B3 beryllium selenide, under 20 GPa | SOGGA11 | ⟨ε<sub>∞</sub>⟩ 6.604 | static refractive index n(0) averaged over directions 2.570 | linear birefringence (e-ray index minus o-ray index) 0.000 [expt.: BeSe (F-43m) at ambient pressure: electronic permittivity = 6.1]
AuBiO<sub>2</sub> (gold bismuth oxide) (space group C2/m, No. 12) | r2SCAN meta-GGA | ⟨ε<sub>∞</sub>⟩ 6.184 | static refractive index n(0) averaged over directions 2.487
BaCa<sub>2</sub>Ta<sub>2</sub>O<sub>8</sub> (barium calcium tantalum oxide) (space group R3m, No. 160) | DFT (PBEsol) | ⟨ε<sub>∞</sub>⟩ 3.740 | static refractive index n(0) averaged over directions 1.934 | linear birefringence (e-ray index minus o-ray index) 0.062
RbCdF<sub>2</sub>Br (space group P4mm, No. 99) | r²SCAN+D4 | ⟨ε<sub>∞</sub>⟩ 2.521 | static refractive index n(0) averaged over directions 1.588 | linear birefringence (e-ray index minus o-ray index) 0.065
MgCaO<sub>2</sub> (magnesium calcium oxide) (space group R-3m, No. 166), biaxial ε<sub>∥</sub> = -1.6%, (0001) plane | EV93 | ⟨ε<sub>∞</sub>⟩ 3.482 | static refractive index n(0) averaged over directions 1.866 | linear birefringence (e-ray index minus o-ray index) 0.011
KTe (dipotassium ditelluride) (space group Pbam, No. 55), biaxial ε<sub>∥</sub> = -0.8%, (001) plane | DFT (PBEsol) (remark: doubtful) | ⟨ε<sub>∞</sub>⟩ 8.516 | static refractive index n(0) averaged over directions 2.918
Ba<sub>2</sub>Ga<sub>2</sub>Al<sub>2</sub>Se<sub>3</sub>S<sub>5</sub> (space group P1, No. 1) | r2SCAN meta-GGA | ⟨ε<sub>∞</sub>⟩ 4.587 | static refractive index n(0) averaged over directions 2.142
RbNaMg<sub>2</sub>As<sub>2</sub> (rubidium sodium magnesium arsenide) (space group P4mm, No. 99) | DFT (PBEsol) (remark: doubtful) | ⟨ε<sub>∞</sub>⟩ 7.694 | static refractive index n(0) averaged over directions 2.774